Formula & Space group & System & observed & Theory & Remark & Result \\
\hline
ScIn4N5 & Cm & - & - & DFT (PBEsol) & - & electron effective mass 0.13 m_e \\
tetragonal Pt3TiCa2Si4 & P-4m2 & Si_i×, 30-atom cell & - & HSE03 & - & average DOS within approximately ±0.4 eV of the Fermi level 0.377 states/eV per atom \\
tetragonal SnSc6MgN8 & P-42m & - & - & DFT (r2SCAN) & - & cell length a 4.879 Å; c 9.679 Å \\
AgCu3Al12 & Fmmm & Au substituting for Cu (next to 4 Ag and 8 Al), 1 in 6 & - & DFT (r2SCAN) & - & cell length a 5.614 Å; unit-cell parameter b 5.616 Å; c 30.92 Å; avg. dopant–NN distance (12 neighbors) 2.794 Å; ΔV/V (per-atom volumes) 1.425 % \\
monoclinic V7NbB8 & C2 & - & - & GAM & doubtful: it includes the strain energy of another functional's geometry & formation energy referenced to the I41/amd phases of VB and NbB 35.20 meV per atom \\
orthorhombic CrHfP & Pnma & (001) facet, 11.2 Å film & - & PET-OMat-S (machine-learned potential) & - & E_surf 2.10 J m⁻² \\
Sc4CSn2 & I4/mmm & (001) surface, 14.8 Å film & - & DFT (PBEsol) & - & WF 3.64 eV \\
BaGe2 & P6/mmm & - & BaGe2 (orthorhombic BaSi2 type, Pnma): density = 5.14 g/cm³ & DFT (r2SCAN) & - & crystal density 5.518 g cm⁻³; avg. NN distance rNN 2.909 Å \\
orthorhombic MnCu2GeS4 & Fmm2 & - & MnCu2GeS4 (Pmn21): ordered moment = 4.3 μB (for Mn, neutron diffraction) & WC & - & average DOS within approximately ±0.4 eV of the Fermi level 0.124 states/eV per atom; electron spin polarization in an energy window around EF 20.49 %; maximum spin magnetic moment on a single atom 4.331 Bohr magnetons \\
cubic PdPbCs2Cl6 & Fm-3m & Pb_Pd×, 40-atom cell & - & DFT (r2SCAN) & - & average nearest-neighbor outward relaxation at the defect site 0.151 Å; largest atomic shift in the host crystal 0.776 Å \\
tetragonal SnAg4Au4 & I4/mmm & (110) facet, 6.3 Å film & - & DFT (r2SCAN) & - & WF 4.44 eV \\
cubic PdYBa2O6 & Fm-3m & - & - & PBEsol+DMFT & - & max. long-lived d moment (PM state) 0.341 Bohr magnetons; largest instantaneous d-electron local moment 1.270 Bohr magnetons \\
Ca4La & R-3m & (11-20) surface, 7.6 Å film & - & r2SCAN+SOC & - & calculated E_gap 0.00 eV \\
CsCl-type CsH & Pm-3m & (110) surface, 15.8 Å film & - & DFT (r2SCAN) & - & ionization potential (IP) 3.03 eV \\
rhombohedral Co3Fe4 & R-3m & (0001) facet, 5.7 Å film & - & v2-sregTM & doubtful & electron spin polarization in an energy window around EF -23.52 % \\
AlTa2C MAX phase & - & - & - & DFT (r2SCAN) & - & average DOS within approximately ±0.4 eV of the Fermi level 0.291 states/eV per atom \\
rhombohedral CrMo7 & R-3m & W_Cr, 1 in 4 & - & DFT (r2SCAN) & - & cell length a 8.842 Å; c 10.84 Å; avg. dopant–NN distance (8 neighbors) 2.715 Å; ΔV/V (per-atom volumes) 0.870 % \\
monoclinic SnCaBa2Se4 & P2/m & Ag_Sn, 1 in 4 & - & r2SCAN+D3(BJ) & doubtful & total magnetization of the cell 0.998 Bohr magnetons \\
monoclinic W2S2SeTe & Cm & 2D sheet, 1 layer & - & DFT (LDA) & - & electron effective mass 0.43 m_e \\
trigonal Zn2AuY3 & P-3m1 & Cd_Au, 1 in 6 & - & DFT (PBEsol) & - & substitution energy E_sub 1.08 eV \\
monoclinic VMoWSe6 & Cm & - & - & HSE06+D3(BJ) & doubtful: it includes the strain energy of another functional's geometry & formation enthalpy -0.71 eV per atom \\
rhombohedral V2NbHfC4 & R3m & - & - & DFT (PBEsol) & - & formation enthalpy -0.61 eV per atom \\
orthorhombic AuPtNb & Cmcm & (001) facet, 11.6 Å film & - & DFT (r2SCAN) & - & WF 4.86 eV \\
cubic InCu4Ca & F-43m & - & - & DFT (r2SCAN) & - & cell length a 7.186 Å \\
LiNbO3-type TiMgO3 & R3c & Mn_Ti, 12.5% Mn & undoped TiMgO3 (R-3): band gap = 3.7 eV (298 K) & DD-RSH-CAM & - & calculated maximum bandgap in the neighbourhood of the Fermi energy 5.024 eV; calculated E_gap (HOMO-LUMO) 5.024 eV; total magnetization of the cell 3 Bohr magnetons; maximum spin magnetic moment on a single atom 2.993 Bohr magnetons \\
ScHfZnIn & P4mm & Ag substituting for Zn, 1 in 8 & - & DFT (r2SCAN) & - & average DOS within approximately ±0.4 eV of the Fermi level 0.699 states/eV per atom \\
trigonal Hf6C & P-31m & Ge_C, 1 in 4 & - & DFT (PBEsol) & - & substitution energy E_sub 2.75 eV \\
trigonal Al6CuNiPt2 & P3m1 & - & - & SevenNet-0 (machine-learned potential) & - & Voigt–Reuss–Hill shear modulus 33.84 GPa; Young's modulus (Voigt–Reuss–Hill average) 93.58 GPa; elastic stiffness c11 183.5 GPa; elastic stiffness c12 116.0 GPa; elastic stiffness c13 96.65 GPa; elastic stiffness c33 210.6 GPa \\
tetragonal Cu4As & I4/m & (101) facet, 9.3 Å film & - & BEEF-vdW & doubtful: it includes the strain energy of another functional's geometry & E_surf 0.97 J m⁻² \\
orthorhombic Ti3C & Immm & (010) facet, 12.5 Å film & - & PBEsol+DMFT & - & max. long-lived d moment (PM state) 0.171 Bohr magnetons; largest instantaneous d-electron local moment 1.645 Bohr magnetons; mass enhancement m*/m 1.186 \\
Hf2VPt & P4/mmm & (110) surface, 4.6 Å film & - & DFT (PBEsol) & - & E_surf 1.92 J m⁻² \\
CaHgBr2 & R-3m & - & - & hybrid DFT (HSE06) & - & calculated E_gap 3.94 eV \\